First-principles data

[PBE] La₃Ti₂N₃O₄ (space group I4̄m2), -1.5% axial strain along [001] at fixed cross-section: mh* (harmonic average over directions) = 0.545 m0
[LDA] CdI2-type FeBr2 (space group P-3m1): atomic volume = 22.5 Å³ per atom [expt.: volume = 25.63 Å³/atom (293 K, diffraction)]
[PET-OMat-S (machine-learned potential)] CaYAl₈ (space group Cmmm): atomic volume = 20.7 Å³ per atom
[HSE06@PBE] WMoS₂Te₂ (space group P3m1), +1.6% axial strain along [11̄00] at fixed cross-section: computed band gap Eg = 0.63 eV
[MACE-MPA-0 (machine-learned potential)] HfTaB2 (space group P4/mmm) (remark: without LO-TO splitting): highest-frequency Γ mode without LO–TO splitting = 554 cm-1
[r2SCAN] ordered Ga₀.₅Al₀.₅Sb (space group P4̄m2): atomic volume = 29.2 Å³ per atom
[PBE] L11 PtCu, (0001) plane strained biaxially by +1%: strain along the (0001) plane normal = -0.847 %
[HSE06@PBE] Al₂AsPO₈ (space group P222): computed band gap Eg = 5.37 eV
[PBEsol+D3(BJ)] In₂Al₂As₃Sb (space group Pm) (remark: doubtful): mh* (harmonic average over directions) = 0.117 m0
[PBEsol] Ba6AgIn (space group P-6m2), at 0.5 GPa: density of states within about 0.2 eV of the Fermi energy = 1.394 states/eV per atom
[PBE+D4] ordered In₀.₅Al₀.₅Sb (space group I4̄2d) (remark: without LO-TO splitting): highest-frequency Γ mode without LO–TO splitting = 313 cm-1
[PBEsol] GaP (space group R3̄m), (0001) plane strained biaxially by -0.75% (remark: without LO-TO splitting): highest-frequency Γ mode without LO–TO splitting = 462 cm-1 [expt.: unstrained GaP (F-43m): highest zone-centre phonon = 364.8 cm⁻¹ (far-infrared ellipsometry)]
[r2SCAN] SrRu₂As₂ (space group I4/mmm): min. optical phonon freq. at Γ (imag. as negative) = 92.80 cm-1
[PW91] HfCo₂Cu (space group P3m1) (remark: doubtful: it includes the strain energy of another functional's geometry): enthalpy of formation = 0.32 eV/atom
[PW91] MnCoO2 (space group I41/amd): density of states within about 0.2 eV of the Fermi energy = 1.067 states/eV per atom, spin polarization P close to the Fermi level = -40.95 %, maximum spin magnetic moment on a single atom = 3.900 Bohr magnetons
[GW (G0W0 from PBE)] ScYAl₂N₄ (space group Pm): computed band gap Eg = 3.22 eV
[PBE] Ni₂HgSi (space group P4/mmm), at p = 8 GPa: min. optical phonon freq. at Γ (imag. as negative) = 76.53 cm-1
[PBEsol] Sr2AlTaS6 (space group C2/m) (remark: doubtful): mh* (harmonic average over directions) = 0.874 m0
[PBE+U] LiCa3VO6 (space group R-3c): magnetization M = 0.00 Bohr magnetons per atom
[MACE-MPA-0 (machine-learned potential)] TaTiSi2 (space group P21/m): min. optical phonon freq. at Γ (imag. as negative) = 106.7 cm-1
[PBEsol] berthierite (FeSb₂S₄), (001) plane strained biaxially by +2.4%: elastic strain energy = 8.187 meV per atom, average in-plane stress (σxx + σyy)/2 (tensile > 0) = 2.720 GPa
[PBE] TmDyFe₆ (space group P6₃/mmc): atomic volume = 15.5 Å³ per atom
[PET-OMAD-S+D3(BJ) (machine-learned potential)] Cd5Hg2SeTe6 (space group Imm2), +3% biaxial strain in the (001) plane: elastic strain energy = 5.414 meV per atom, average in-plane stress (σxx + σyy)/2 (tensile > 0) = 0.892 GPa
[PBEsol] BaCl2 (space group P-62m), -1.5% uniaxial strain along [11-20], other dimensions held: min. optical phonon freq. at Γ (imag. as negative) = 44.24 cm-1
[PBEsol] Sn₂FeNbO₆ (space group P4/mmm), at p = 6 GPa: atomic volume = 11.7 Å³ per atom
[LAK] LiAgCS3 (space group Cc) (remark: doubtful: it includes the strain energy of another functional's geometry): enthalpy of formation = -0.33 eV/atom
[rVV10] litharge-type SnO: atomic volume = 18.7 Å³ per atom [expt.: volume = 18.13 Å³/atom (296 K, diffraction)]
[CHGNet 0.3.0 (machine-learned potential)] rock-salt MgO, +0.75% uniaxial deformation along [110]: elastic strain energy = 0.343 meV per atom, uniaxial stress (+ tensile, − compressive) = 1.512 GPa
[PBEsol] Zr₄CP₄ (space group I4/mmm), (001) plane strained biaxially by +0.75% (remark: without LO-TO splitting): highest-frequency Γ mode without LO–TO splitting = 405 cm-1
[SevenNet-l3i5+D3(BJ) (machine-learned potential)] Ba₂Zr₂Ti₃O₁₂ (space group R3̄): enthalpy of formation = -3.14 eV/atom
[PET-OMat-S (machine-learned potential)] WNi₂Al (space group Fm3̄m), lattice fixed to that of TiNi₂Al: B0 = 219 GPa
[PBEsol] ilmenite-type ZnMnO₃: mh* (harmonic average over directions) = 2.097 m0, maximum spin magnetic moment on a single atom = 2.635 Bohr magnetons